First-principles data

compound  space group  case  functional  remark  result  experiment
CoIn3Ni4  P4/mmm  -  PBEsol  -  density of states within about 0.2 eV of the Fermi energy 0.786 states/eV per atom; spin polarization around the Fermi energy -41.90 %; maximum site-projected spin moment 1.625 Bohr magnetons  -
alpha-B2O3  P3121  -1.5% uniaxial strain along [0001]  MACE-MPA-0 (machine-learned potential)  -  E(ε) − E(0) 0.171 meV per atom; stress along the uniaxial loading direction (positive for tension) -0.364 GPa  -
CuAl8  I4/mmm  -  PET-OMat-S (machine-learned potential)  -  volume 15.8 Å^3/atom  -
Au2SnBi  Pmma  -  PBEsol  doubtful  density of states within about 0.4 eV of the Fermi energy 0.393 states/eV per atom  -
C2H6Hg  P21/c  -  rVV10  -  computed band gap 3.88 eV  -
C4H10Se  P21  1 GPa  LDA  -  directionally averaged hole effective mass (harmonic mean) 4.000 m0  -
YGa3B4O12  R32  at 16 GPa  evGW@r²SCAN  -  computed band gap 8.80 eV  -
orthorhombic BaSi2  Pnma  under biaxial strain of +3.6% in the (100) plane  r²SCANh  -  computed band gap 1.44 eV  unstrained BaSi2 (Pnma): band gap 1.24 eV (diffuse reflectance)